DFT results

orthorhombic InHg2LiS4 (Pmn21, No. 31) / r2SCAN+rVV10 / bulk modulus 49 GPa
monoclinic Pt2RhNi3 (C2/m, No. 12) / r2SCAN / E_form -0.07 eV/atom
chalcopyrite magnesium silicon diphosphide (I-42d, No. 122), light: sun, lifetime: 1, gap: HSE06, bands: semilocal / HSE06, without spin-orbit coupling / calculated bandgap of the PV cell absorber 2.00 eV; vs measured: band gap 2.2 eV
hexagonal Cu3Li (P63/mmc, No. 194) / PBEsol / total magnetic moment per atom 0.00 μ_B/atom
tetragonal Ca3SrN2F2 (P-4m2, No. 115) / HSE06 / average volume per atom 16.6 Å3/atom
hexagonal Mo2Ti3GeC4 (P63/mmc, No. 194), (0001) slab / r2SCAN / workfunction 5.01 eV
hexagonal La3Ge5 (P-62c, No. 190) / r2SCAN / bulk modulus 72 GPa
monoclinic V3Y4SiO16 (Cm, No. 8) / r2SCAN+U / bulk modulus 140 GPa